monoclinic InVO4 (C2/m) by DFT-PBEsol => calculated widest band gap in the vicinity of the Fermi level 2.946 eV, calculated gap between the highest occupied and lowest unoccupied levels 2.946 eV
YSnF7 (P21, #4), lanthanum substitutional on yttrium, 1 out of 4 by DFT-HSE06 => calculated widest band gap in the vicinity of the Fermi level 7.479 eV, calculated gap between the highest occupied and lowest unoccupied levels 7.479 eV
monoclinic silver carbonate, lead substitutional on silver, 1 out of 12 by PBEsol+D3 => calculated widest band gap in the vicinity of the Fermi level 0.630 eV, calculated gap between the highest occupied and lowest unoccupied levels 0.000 eV; vs measured: undoped Ag2CO3 (monoclinic, P21/m): band gap = 2.5 eV
Ge2Si (C2, #5) by DFT-r2SCAN => calculated widest band gap in the vicinity of the Fermi level 1.059 eV, calculated gap between the highest occupied and lowest unoccupied levels 1.059 eV
Rb2TeN2 (C2/c, #15), silicon substitutional on nitrogen, 1 out of 12 by DFT-HSE06 (remark: doubtful) => calculated widest band gap in the vicinity of the Fermi level 1.299 eV
HgGa2Se3Te (P1, #1), neutral gallium vacancy (site 2 of 2), 35-atom simulation cell by DFT-HSE06 => calculated widest band gap in the vicinity of the Fermi level 1.043 eV, calculated gap between the highest occupied and lowest unoccupied levels 1.043 eV, total magnetic moment per cell 1 Bohr magnetons, maximum local spin moment 0.320 Bohr magnetons
Cs4HClBr2 (P2/m, #10), tellurium substitutional on bromine (site 2 of 2), 1 out of 8 by DFT-r2SCAN => calculated widest band gap in the vicinity of the Fermi level 3.221 eV, calculated gap between the highest occupied and lowest unoccupied levels 0.308 eV
Sn3Ge5Se5Te3 (Cm, #8) by DD-RSH-CAM => calculated widest band gap in the vicinity of the Fermi level 0.853 eV, calculated gap between the highest occupied and lowest unoccupied levels 0.853 eV
Mg3CdZn4O8 (P3m1, #156), neutral zinc vacancy (site 1 of 4), 48-atom simulation cell by DFT-HSE06 => calculated widest band gap in the vicinity of the Fermi level 1.423 eV, maximum local spin moment 0.431 Bohr magnetons
cotunnite-type calcium fluoride, neutral nitrogen in an interstitial position, 48-atom simulation cell by DFT-HSE06 => calculated widest band gap in the vicinity of the Fermi level 3.568 eV, calculated gap between the highest occupied and lowest unoccupied levels 3.081 eV, total magnetic moment per cell 1 Bohr magnetons, maximum local spin moment 0.505 Bohr magnetons; vs measured: undoped CaF2 (Fm-3m): optical gap = 11.2 eV (VUV reflectance)
ScAlN2 (Pmc21, #26), iron substitutional on aluminum, 1 out of 8 by DD-RSH-CAM => calculated widest band gap in the vicinity of the Fermi level 3.028 eV, calculated gap between the highest occupied and lowest unoccupied levels 3.028 eV, total magnetic moment per cell 5 Bohr magnetons, maximum local spin moment 4.146 Bohr magnetons
LiTlZnSe2 (P3m1, #156), antimony substitutional on selenium (next to 1 Li and 3 Zn), 1 out of 12 by DD-r2SCANH => calculated widest band gap in the vicinity of the Fermi level 1.034 eV, calculated gap between the highest occupied and lowest unoccupied levels 0.000 eV
RbNa2Au3Bi2 (R-3m, #166) by PBEsol0 (remark: doubtful) => calculated widest band gap in the vicinity of the Fermi level 1.182 eV, calculated gap between the highest occupied and lowest unoccupied levels 1.182 eV
Co4B6O13 (I-43m, #217), iron substitutional on cobalt, 1 out of 8 by r2SCAN+rVV10 (remark: not the ground state; doubtful: the run may have ended in a false, metastable or unconverged electronic or spin state) => calculated widest band gap in the vicinity of the Fermi level 1.313 eV, calculated gap between the highest occupied and lowest unoccupied levels 0.000 eV
AgBC4N4 (silver tetracyanoborate) (P-43m, #215), aluminum substitutional on silver, 1 out of 4 by DFT-r2SCAN => calculated widest band gap in the vicinity of the Fermi level 3.322 eV, calculated gap between the highest occupied and lowest unoccupied levels 0.000 eV
CsHF (C2/m, #12) by DFT-r2SCAN => calculated widest band gap in the vicinity of the Fermi level 6.255 eV, calculated gap between the highest occupied and lowest unoccupied levels 6.255 eV
PNO (P32, #145), arsenic substitutional on phosphorus, 1 out of 18 by M06-HF => calculated widest band gap in the vicinity of the Fermi level 12.88 eV, calculated gap between the highest occupied and lowest unoccupied levels 12.88 eV
Ga8Te3Se5 (Pm, #6) by HSE06+D3(BJ) => calculated widest band gap in the vicinity of the Fermi level 1.257 eV, calculated gap between the highest occupied and lowest unoccupied levels 1.257 eV
chalcopyrite cadmium germanium phosphide (I-42d, #122), rhenium substitutional on cadmium, 1 out of 10 by r2SCAN+D3(BJ) => calculated widest band gap in the vicinity of the Fermi level 0.698 eV, calculated gap between the highest occupied and lowest unoccupied levels 0.000 eV; vs measured: undoped CdGeP2 (chalcopyrite, I-42d): band gap = 1.72 eV
Sr2CuO2Cl (R-3m, #166), sulfur substitutional on oxygen, 1 out of 8 by LDA+U => calculated widest band gap in the vicinity of the Fermi level 2.797 eV, calculated gap between the highest occupied and lowest unoccupied levels 2.797 eV
CsClF2 (C2/m, #12), neutral native chlorine interstitial, 32-atom simulation cell by r2SCAN+D3(BJ)-ATM => calculated widest band gap in the vicinity of the Fermi level 2.601 eV, calculated gap between the highest occupied and lowest unoccupied levels 1.332 eV
W2SeTe3, sheet by DFT-HSE06 => calculated widest band gap in the vicinity of the Fermi level 1.593 eV, calculated gap between the highest occupied and lowest unoccupied levels 1.593 eV
NaCaClBr2 (Cmcm, #63), selenium substitutional on bromine, 1 out of 12 by DFT-PBEsol => calculated widest band gap in the vicinity of the Fermi level 2.727 eV, calculated gap between the highest occupied and lowest unoccupied levels 0.868 eV
BaAgTeF (P4/nmm, #129), cadmium substitutional on silver, dopant: Cd, 25% by DFT (LDA) => calculated widest band gap in the vicinity of the Fermi level 1.029 eV, calculated gap between the highest occupied and lowest unoccupied levels 0.000 eV
CsHO (Pnma, #62), potassium substitutional on cesium, 1 out of 16 by HISS+SOC => calculated widest band gap in the vicinity of the Fermi level 6.209 eV, calculated gap between the highest occupied and lowest unoccupied levels 6.209 eV
wurtz-stannite Cu2HgSiS4, carbon substitutional on sulfur (site 1 of 3), 1 out of 16 by DFT-r2SCAN => calculated widest band gap in the vicinity of the Fermi level 0.773 eV, calculated gap between the highest occupied and lowest unoccupied levels 0.000 eV
NaFeSe2O8 (C2/m, #12), hydrogen substitutional on oxygen (site 3 of 3), 1 out of 24 by DFT-HSE06 => calculated widest band gap in the vicinity of the Fermi level 1.917 eV, calculated gap between the highest occupied and lowest unoccupied levels 0.360 eV, total magnetic moment per cell 14 Bohr magnetons, maximum local spin moment 4.185 Bohr magnetons
AcScTeO6 (P312, #149), neutral oxygen vacancy, 27-atom simulation cell by DD-RSH-CAM => calculated widest band gap in the vicinity of the Fermi level 5.062 eV, calculated gap between the highest occupied and lowest unoccupied levels 5.062 eV
LaAg5F8 (I-4m2), Hg substituting for Ag (site 2 of 2), 20% Hg by DFT (LDA) => calculated widest band gap in the vicinity of the Fermi level 1.723 eV, calculated gap between the highest occupied and lowest unoccupied levels 0.000 eV
RbSn2Cl5 (I4/mcm, #140), gallium substitutional on tin, dopant: Ga, 12.5% by DFT-HSE06 (remark: doubtful) => calculated widest band gap in the vicinity of the Fermi level 1.854 eV
SiSe2 (silicon diselenide) (P21/c, #14), iodine substitutional on selenium (site 2 of 4), 1 out of 16 by HSE06+D3(BJ) => calculated widest band gap in the vicinity of the Fermi level 1.638 eV, calculated gap between the highest occupied and lowest unoccupied levels 0.000 eV; vs measured: undoped SiSe2 (phase not stated): band gap = 2.4 eV
Ga2TeSe (P3m1, #156) by r2SCAN+D3(BJ) => calculated widest band gap in the vicinity of the Fermi level 0.584 eV, calculated gap between the highest occupied and lowest unoccupied levels 0.584 eV; vs measured: GaTe0.5Se0.5 (alloy, monoclinic, C2/m): band gap = 1.8 eV (nanostructure, photoluminescence)